Simulation summary

We ran r²SCAN on neutral H in an interstitial position (H_i) in Zn3CdTe4 (P-4m2) (32 atoms per supercell) and found that its theoretical largest energy gap near the Fermi level is 0.965 eV and its theoretical E_gap (HOMO-LUMO) is 0.000 eV.

When neutral antisite S on the Hf sublattice (S_Hf) in HfAgYS4 (Imma) (28 atoms per supercell) is calculated with TASK, the theoretical largest energy gap near the Fermi level is 0.831 eV and the theoretical E_gap (HOMO-LUMO) is 0.831 eV.

When Nb substituting for Mg in rock-salt MgSe (Fm-3m) (1 in 16) is calculated with evGW0@r2SCAN, the theoretical largest energy gap near the Fermi level is 1.734 eV and the theoretical E_gap (HOMO-LUMO) is 1.006 eV. As measured, undoped MgSe (zincblende, F-43m) has a band gap of 4.0 eV.

When a neutral vacancy on the Se sublattice (V_Se) (site 3 of 5) in Zn5MgSSe5 (Pm) (24 atoms per supercell) is calculated with MS-PBEl, the theoretical largest energy gap near the Fermi level is 1.360 eV and the theoretical E_gap (HOMO-LUMO) is 1.360 eV.

We ran LDA on Br substituting for Te in Mo2Se3Te (P-6m2) (1 in 6) and found that its theoretical largest energy gap near the Fermi level is 0.423 eV and its theoretical E_gap (HOMO-LUMO) is 0.000 eV. Experiment gives Mo2Se3Te (alloy, P63/mmc) an optical gap of 1.42 eV (1 layer, photoluminescence peak).

We ran HSE12s on As substituting for O in scheelite-type CaMoO4 (I41/a) (1 in 16) (remark: doubtful) and found that its theoretical largest energy gap near the Fermi level is 1.304 eV. Measurements on undoped CaMoO4 (tetragonal scheelite, I41/a) find a band gap of 3.79 eV (powder, UV-vis diffuse reflectance).

When CrLiKO4 (I-4) is calculated with HISS, the theoretical largest energy gap near the Fermi level is 5.420 eV and the theoretical E_gap (HOMO-LUMO) is 5.420 eV.

When Al2In2NP3 (Pmm2) is calculated with HSE06, the theoretical largest energy gap near the Fermi level is 0.826 eV and the theoretical E_gap (HOMO-LUMO) is 0.826 eV.

We ran PBEsol on Te substituting for Se in chalcopyrite AgGaSe2 (I-42d) (1 in 16) and found that its theoretical largest energy gap near the Fermi level is 0.224 eV and its theoretical E_gap (HOMO-LUMO) is 0.224 eV. Experiment gives undoped AgGaSe2 (chalcopyrite, I-42d) a band gap of 1.83 eV (300 K).

When SnCd2O4 (Pbam) is calculated with HSE12, the theoretical largest energy gap near the Fermi level is 2.600 eV and the theoretical E_gap (HOMO-LUMO) is 2.600 eV.

When Hg replacing Ag (Hg_Ag) (site 1 of 3) in Ag3CsF6 (P1) (1-in-9 replacement) is calculated with r2SCAN+D3(BJ) (remark: doubtful: the cells may be in different spin or electronic states, so their differences needn't come from the stated change), the theoretical largest energy gap near the Fermi level is 1.182 eV and the theoretical E_gap (HOMO-LUMO) is 0.247 eV.

We ran HSE06 on Y3Sc2InN6 (P-3m1) and found that its theoretical largest energy gap near the Fermi level is 1.405 eV and its theoretical E_gap (HOMO-LUMO) is 1.405 eV.

We ran PBEsol+SOC on Zr replacing Zn (Zr_Zn) in zinc-blende ZnTe (1-in-16 replacement) (remark: doubtful: the moment doesn't fit the electron count, so bands are partly filled on this k-mesh) and found that its theoretical largest energy gap near the Fermi level is 0.935 eV and its theoretical E_gap (HOMO-LUMO) is 0.000 eV. As measured, undoped ZnTe (F-43m) has a band gap of 2.26 eV (bulk).

When TiZr3O8 (Cmmm) is calculated with r²SCAN, the theoretical largest energy gap near the Fermi level is 3.012 eV and the theoretical E_gap (HOMO-LUMO) is 3.012 eV.

We ran TPSSh on Cr replacing Si (Cr_Si) in Al2SiO5 (Pnnm) (1-in-4 replacement) and found that its theoretical largest energy gap near the Fermi level is 3.287 eV, its theoretical E_gap (HOMO-LUMO) is 3.287 eV, its total magnetization of the cell is 2 Bohr magnetons and its maximum site-projected spin moment is 1.867 Bohr magnetons. Experiment gives undoped Al2SiO5 (andalusite, Pnnm) a band gap of 9.2 eV (300 K, normal-incidence specular reflectance).

When a neutral vacancy on the Ga sublattice (V_Ga) in GaLaSe2 (C2) (32 atoms per supercell) is calculated with HSE06, the theoretical largest energy gap near the Fermi level is 0.266 eV and the theoretical E_gap (HOMO-LUMO) is 0.000 eV.